LDA run on SrIn (Pm-3m) finished: density of states within about 0.2 eV of the Fermi level = 0.603 states/eV per atom, mean Fermi velocity = 7.246 10⁵ m/s
HSE06 run on ZnPd2Pt5 (I4/mmm) (remark: doubtful: it includes the strain energy of another functional's geometry) finished: formation energy = -0.27 eV/atom
r2SCAN run on NbSn (I4/mmm), -0.8% uniaxial strain along [001] finished: volume = 22.5 Å³/atom
PBEsol run on calcite-type YbBO3 finished: volume = 11.1 Å³/atom; vs experimental value: YbBO3 (P63/mcm): volume 10.53 Å³/atom (diffraction)
PET-OMat-S+D3(BJ) (machine-learned potential) run on SrCl2 (R-3m) finished: elastic constant C44 = 21.48 GPa, Poisson's ratio (Hill average) = 0.219; vs experimental value: SrCl2 (fluorite, Fm-3m): Poisson's ratio 0.328 (300 K, Hill average from single-crystal constants, resonance)
r2SCAN+D3(BJ) run on ErSBr (Pmmn) (remark: doubtful) finished: hole mass (harmonic mean over directions) = 0.437 m_e
GW (G0W0 from PBE) run on Li2SrNb2O7 (I4/mmm), +1% biaxial strain in the (001) plane, other dimensions held finished: theoretical smallest direct gap = 3.443 eV
r2SCAN run on Al2CuNi (P4/mmm), +2% biaxial strain in the (001) plane finished: volume = 12.5 Å³/atom